HSE predicts that defect chalcopyrite zinc indium selenide has a calculated E$_g$^dir of 1.82 eV. Experimentally, it has a smallest direct gap of 1.82 eV (thiogallate, 300 K, optical).
r²SCAN+D4 gives Hg(SCN)Cl (Pnma, #62) an ε(0) of 9.5.
r²SCAN predicts that Na$_3$IrH$_6$ (P2$_1$/c, #14) has an average volume per atom of 10.6 Å³/atom.
HSE predicts that r-boron nitride (R3m, #160) has a calculated band-gap energy of 5.37 eV. In the lab, it shows an optical gap of 5.95 eV (3-layer polytype, 8 K, micro-photoluminescence).
PBEsol, harmonic predicts that KAuF$_6$ (potassium hexafluoroaurate(V)) (R$\bar{3}$, #148) (element: K) has a lowest Γ-point optical phonon frequency (PBEsol, negative if imaginary) of 62 cm^-1, an ω$_{max}$(Γ) (PBEsol, no NAC) of 614 cm^-1, a PBEsol frequency of the softest cell-doubling mode (negative values denote imaginary modes) of 25 cm^-1, a PBEsol minimum phonon frequency ω$_{min}$ (negative if imaginary, otherwise set to 0) of 0 cm^-1, a maximum phonon frequency (PBEsol) of 647 cm^-1 and a PBEsol mean phonon frequency ⟨ω⟩ of 263 cm^-1.
r²SCAN+rVV10 gives YAgS2 (P-421m) an average volume per atom of 21.6 Å³/atom.
HSE gives LaSbN2 (C2/c) a calculated E$_g$^dir of 1.45 eV.
r²SCAN predicts that Sr3Pd2Bi2S (R-3m) has a net magnetization of 0.00 μB per atom.
r²SCAN predicts that Li$_4$Cd$_3$ZnP$_4$ (P$\bar{4}$3m, #215) has a formation enthalpy of -0.58 eV/atom.
r²SCAN gives LiCu3S2 (Pn-3m) a ρ$_{calc}$ of 5.13 g/cc, an energy above the convex hull of competing phases of 72 meV/atom and an E$_{coh}$ of 3.67 eV/atom.
r²SCAN predicts that LuPdGe (P$\bar{6}$2m, #189) has a formation enthalpy of -0.98 eV/atom.
r²SCAN+rVV10 with independent particles and r²SCAN+rVV10's gap predicts that SnSeS (P2/m) has an independent-particle electronic dielectric constant of 8.76 and a spread in the absorption edge across light polarizations of 0.25 eV.